Computed values

Compound & Space group & Method & Remark & Result & experiment \\
\hline
tetragonal potassium iodate (KIO3) & I-42m & HSE06 & - & theoretical band gap 4.2 eV & KIO3 (P1): optical gap = 4.02 eV (single crystal, 298 K, optical absorption edge) \\
monoclinic WSb2O7 & Pc & r²SCAN & - & theoretical band gap 1.9 eV & - \\
rhombohedral K4Po2Te & R-3m & r2SCAN+rVV10 & - & net magnetization 0.0 μ_B/atom & - \\
hexagonal Hg4LuCs & P6/mmm & r²SCAN & - & volume per atom 31 A^3/atom & - \\
tetragonal WAg2Se4 & I-42m & rev-vdW-DF2 & - & net magnetization 0.0 μ_B/atom & - \\
trigonal ordered InTe0.25Se0.75 & P3m1 & r2SCAN+rVV10 & - & ΔE_f -0.6 eV/atom & - \\
Rb2C6H & P-3m1 & r2SCAN+rVV10 & - & minimum plasma frequency over polarization directions 0.87 eV; solar absorptance of a flat surface 49 %; quasi-static Q_LSPR (−ε_1/ε_2) at 1064 nm 2.91; reflectance (1064 nm) 69 %; daylight transmittance at a film thickness of 10 nm 94 %; reflectance difference between polarizations at 1064 nm 71 points & - \\
Pb2Bi2HgTe5 & P-3m1 & r2SCAN+rVV10, harmonic & - & lowest zone-center optical phonon frequency from r2SCAN (imaginary modes shown as negative) 23 cm^-1; r2SCAN wavenumber of the highest optical mode at Γ excluding the non-analytical term 138 cm^-1; lowest r2SCAN vibrational frequency among modes that double the unit cell (negative for an imaginary mode) 9 cm^-1; frequency of the most unstable phonon mode from r2SCAN (negative, or 0 if all modes are stable) 0 cm^-1; maximum phonon frequency (r2SCAN) 140 cm^-1; mean vibrational frequency from the r²SCAN functional 71 cm^-1 & - \\
monoclinic NiP8 & C2/m & HSE06 & - & theoretical band gap 0.6 eV & - \\
rhombohedral NbTaK2O6 & R3m & r²SCAN & - & ρ 5.79 g/cm^3; formation energy ΔE_cp relative to the most competing phases 3 meV per atom; E_coh 6.16 eV/atom & - \\
triclinic NaRbP2O6 & P1 & r2SCAN+rVV10 & - & ρ 2.92 g/cm^3; E_coh 5.05 eV/atom & - \\
LuAgSe2 & I41md & r2SCAN, of the electrons alone, at long wavelengths & - & optical anisotropy Δn 0.173; RI 2.858 & - \\
LiLaGe2 & Pnma & r²SCAN & - & square root of the Fermi-surface average of v_F² 3.68 10⁵ m/s; plasma frequency anisotropy ω_p,max/ω_p,min 1.71 & - \\
orthorhombic ScGeAsS2 & Pmn2_1 & r²SCAN & - & theoretical band gap 1.4 eV & - \\
triclinic SrSbBr2F5 & P-1 & r2SCAN+rVV10 with independent particles and HSE06's gap, where absorption reaches 1 per μm & by direct transitions alone, 0.08 eV above the indirect gap & threshold energy hν for an absorption coefficient of 1 per micron 2.55 eV & - \\
orthorhombic PdNa2As2 & Cmcm & r²SCAN & - & static relative permittivity 20 & - \\
cubic Be2CuIr & Fm-3m & PBEsol with the coupling to phonons & - & γ 3.49 mJ/(mol K²) & - \\
trigonal AgCuPt2 & P-3m1 & PBEsol & - & resistivity of a square wire of width 8 nm at 300 K 9.0 uOhm cm & - \\
monoclinic TiKF5 & C2/m & r²SCAN & - & ΔE_f -3.6 eV/atom & - \\
Ti2AlB2 & R-3m & r²SCAN & - & ρ 3.97 g/cm^3; E_coh 5.84 eV/atom; density of states at the Fermi level 0.278 per eV per atom & - \\
cubic GaTl2KF6 & Fm-3m & r²SCAN & - & high-frequency dielectric constant 2.74; frequency of the softest optical mode at the Brillouin-zone center -67 cm^-1; frequency of the highest optical mode at the Γ point (LO–TO splitting included) 550 cm^-1 & - \\
triclinic HgPbP2Se6 & P-1 & r²SCAN & - & high-frequency dielectric constant 7.71; frequency of the softest optical mode at the Brillouin-zone center 24 cm^-1; frequency of the highest optical mode at the Γ point (LO–TO splitting included) 477 cm^-1 & - \\
CaPa2N4 & Pnma & HSE06, on the structure from r2SCAN, of the electrons alone, at long wavelengths & - & refractive index n (HSE06) 2.726; optical birefringence from the HSE06 hybrid functional 0.161 & - \\
orthorhombic thallium molybdate (Tl2MoO4) & Fddd & r²SCAN & - & volume per atom 20 A^3/atom & Tl2MoO4 (P-3m1): volume = 19.68 Å³/atom (350 K, diffraction) \\
Na3NbO4 & Pmn21 & G₀W₀@r2SCAN & - & minimum over k of E_c(k) − E_v(k) in r2SCAN-based G0W0 6.91 eV; energy of the minimum direct gap above E_g in r²SCAN-based G₀W₀ 0.07 eV & - \\
orthorhombic ZnHoCsTe3 & Cmcm & r²SCAN & 4f moments left out & net magnetization 0.0 μ_B/atom & - \\
cubic WBe4O7 & F-43m & r²SCAN & - & ρ 5.04 g/cm^3; formation energy ΔE_cp relative to the most competing phases 36 meV per atom; E_coh 6.31 eV/atom & - \\
cubic Tl3Dy & Pm-3m & r²SCAN & 4f moments left out & net magnetization 0.0 μ_B/atom & - \\
Nb5W & Cmmm & r²SCAN & - & ρ 10.20 g/cm^3; formation energy ΔE_cp relative to the most competing phases 5 meV per atom; E_coh 6.70 eV/atom; density of states at the Fermi level 1.18 per eV per atom & - \\
KThSe4 & Pmmm & r2SCAN+rVV10, for the best-conducting or the mean polarisation & - & ħω at interband Im ε = 1 (best-conducting or mean polarization) 1.47 eV; energy ħω_pl of the lowest plasma resonance (highest-conductivity or mean polarisation) 4.13 eV & - \\
trigonal Zn2LaAs2 & P-3m1 & r²SCAN & - & ρ 6.33 g/cm^3; formation energy ΔE_cp relative to the most competing phases 71 meV per atom; E_coh 3.33 eV/atom; density of states at the Fermi level 0.34 per eV per atom & - \\
La4C3 & I-43d & HSE06 & - & theoretical direct band gap 0.87 eV; ρ 6.38 g/cm^3 & - \\